PBE0@PBE gives InNaBr4 (R-3m, no. 166) a calculated band gap of 2.17 eV.

rigid-ion Morse (force field) predicts that ZrGeO4 (P21/m, no. 11) (remark: doubtful: it relaxed to a cell whose proportions differ from the given one's by over 8%) has a Hill shear modulus of 57.41 GPa, a polycrystalline Young's modulus (Hill) of 152.8 GPa, a Hill-averaged Poisson ratio of 0.331, a longitudinal wave velocity of the polycrystalline aggregate of 6.566 km s⁻¹, a polycrystalline shear wave velocity of 3.300 km s⁻¹ and an elastic Debye temperature θD of 481.8 K.

DFT-PBE gives SnSb (P4/mmm, no. 123) (+1.5% strain applied along the [110] axis) a lowest zone-center optical phonon frequency (negative if imaginary) of 19.60 1/cm.

MACE-MPA-0 (machine-learned potential) gives AlGaP2 (P-4m2, no. 115) a lowest zone-center optical phonon frequency (negative if imaginary) of 117.5 1/cm.

MACE-MPA-0+D3(BJ) (machine-learned potential) gives Hg6S2SeTe3 (Cm) (+2% biaxial strain in the (001) plane) a ΔE vs. the undeformed cell of 3.183 meV/atom and an avg. in-plane stress (+ = tension) of 0.837 GPa.

DFT-PBEsol gives WSe3 (P6/mmm) a volume of 31.8 Å3/atom.

MACE-MPA-0 (machine-learned potential) predicts that Mn3Ag2Cu5 (P4/mmm) (remark: without LO-TO splitting) has an ω_max(Γ) of 224 1/cm.

DFT-HSE06 gives a sheet of Sn3S2Se4 a calculated direct band gap of 1.570 eV.

DFT-PBE predicts that MnSbTe3 (C2/m) has a net magnetization of 0.00 Bohr magnetons per atom.

DFT (LDA) predicts that SrLiP (P-62m, no. 189) has a me* of 0.34 mₑ.

DFT-PBEsol gives Ti3WO8 (P2/m, no. 10) (external pressure of 7.5 GPa) a longest Ti bond length in the first coordination shell of 1.982 Å and a volume change of -2.937 %.

AM05 gives GeSiO4 (Cmmm, no. 65) a volume of 8.8 Å3/atom.

DFT-PBE predicts that Ti (P6/mmm, no. 191) (external pressure of 2 GPa) has an average Fermi velocity of 2.262 10⁵ m/s.

DFT (LDA) predicts that TiMgO3 (Cm, no. 8) has a formation energy per atom of -3.13 eV/atom. In experiments on TiMgO3 (R-3), the formation enthalpy is -1572 kJ/mol (powder, 298 K, quoted from thermochemical tables).

DFT-HSE06 gives Ti2SrBaO6 (Fm-3m, no. 225) a calculated band gap of 3.18 eV. In the lab, Ba0.5Sr0.5TiO3 (alloy, Pm-3m) shows an optical gap of 3.05 eV (film, spin-coated at 5500 rpm on Si(100), annealed 850 C, reflectance Tauc plot).

optB88-vdW gives fluorite-type CoSi2 (Fm-3m, no. 225) a DOS within ~0.2 eV of EF of 0.354 states/eV per atom, an average Fermi velocity of 7.307 10⁵ m/s, a Hill shear modulus of 59.39 GPa, a polycrystalline Young's modulus (Hill) of 158.9 GPa, a C11 of 217.6 GPa and a C12 of 136.8 GPa. When CoSi2 (Fm-3m) is measured, the Young's modulus is 160 GPa, the C11 is 225 GPa (single crystal, 298 K, ultrasonic) and the C12 is 138 GPa (single crystal, 298 K, ultrasonic).

DFT-PBEsol predicts that PbSnSe2 (P4/mmm, no. 123) has a volume of 27.3 Å3/atom.

GFN1-xTB (tight binding) gives diamond cubic Si a Vickers hardness predicted by an empirical model of 7.072 GPa, a longitudinal wave velocity of the polycrystalline aggregate of 8.309 km s⁻¹, a polycrystalline shear wave velocity of 4.698 km s⁻¹ and an elastic Debye temperature θD of 555.4 K. When it is measured, the Knoop hardness is 1150 kgf/mm² (diamond, 300 K), the longitudinal speed of sound is 9.2 km/s, the transverse speed of sound is 5.35 km/s (298 K, isotropic average from elastic moduli) and the Debye temperature is 645 K (compiled low-temperature limit).

LAK gives GeTi2C2Sn (P3m1) a DOS within ~0.2 eV of EF of 0.345 states/eV per atom.

PET-OMAD-S (machine-learned potential) predicts that TaNbBi2 (Cm) has a bulk modulus K of 117 GPa.

DFT-r2SCAN gives CdPtSi (F-43m, no. 216) a DOS within ~0.2 eV of EF of 0.401 states/eV per atom and an average Fermi velocity of 10.17 10⁵ m/s.

DFT-PBEsol gives Au4Pd (C2/m, no. 12) (biaxially strained by +1.5% in the (010) plane) (remark: doubtful) a ΔE vs. the undeformed cell of 2.785 meV/atom.

DFT-r2SCAN predicts that CrP (P63/mmc, no. 194) (remark: doubtful: a missing or small moment may come from starting with too little spin, or none) has a formation energy per atom of -0.39 eV/atom. In experiments on CrP (Pnma), the formation enthalpy is -124 kJ/mol, or -0.643 eV per atom (give or take 0.044, at 298 K, by chemical transport).

HSE06@PBE predicts that HP3-SiS2 has a calculated band gap of 4.31 eV.

MACE-MPA-0 (machine-learned potential) gives ScGaInAs3 (I4mm, no. 107) a bulk modulus K of 56 GPa.

PET-MAD-S 1.6 (machine-learned potential) predicts that W2VCN2 (Cm, no. 8) (biaxially strained by -3% in the (010) plane) has a volume of 9.4 Å3/atom.

DFT-PBEsol predicts that Zn5S4Se (R3m, no. 160) has a me* of 0.15 mₑ.

revPBE predicts that ZnMg3O4 (Pm-3m, no. 221) (remark: doubtful: it includes the strain energy of another functional's geometry) has a formation energy per atom of -2.19 eV/atom.

DFT-PBEsol predicts that MnTiO3 (R3c) (at 2.5 GPa) has a lattice constant a of 5.130 Å, a lattice parameter c of 13.64 Å, a ρ_calc of 4.831 g cm⁻³ and an average nearest-neighbour interatomic distance of 1.908 Å. Experimentally, MnTiO3 (LiNbO3 structure (MnTiO3-II), R3c) at ambient pressure has a density of 4.68 g/cm³. Experimentally, MnTiO3 (R3c) at ambient pressure has a = 5.205, c = 13.7 Å.

PET-OMat-S (machine-learned potential) gives WHfV2O8 (Cmmm) a lowest zone-center optical phonon frequency (negative if imaginary) of 58.38 1/cm.

MACE-MPA-0 (machine-learned potential) predicts that YYbH2O4 (Pm, no. 6) has a lowest zone-center optical phonon frequency (negative if imaginary) of -149.1 1/cm.

DFT-PBEsol predicts that C11b WSi2 has a lattice constant a of 3.202 Å, a lattice parameter c of 7.814 Å, a ρ_calc of 9.950 g cm⁻³, an average nearest-neighbour interatomic distance of 2.594 Å, a minimum first-shell distance around W of 2.607 Å and a longest W bond length in the first coordination shell of 2.614 Å. In experiments on it, a = 3.2, c = 7.81 Å (C11b) and the density is 9.87 g/cm³ (tetragonal, theoretical density).